fluorite-type CuAl2 (Fm-3m, no. 225) by PBEsol => volume per atom 16 Å³ per atom [experiment: CuAl2 (I4/mcm): volume = 14.96 Å³/atom (diffraction)]
ordered In0.5Al0.5P0.5Sb0.5 (P3m1, no. 156) by PET-OMat-S (machine-learned potential) => minimum optical phonon frequency ω_min at the Γ point (imaginary modes negative) 24.40 1/cm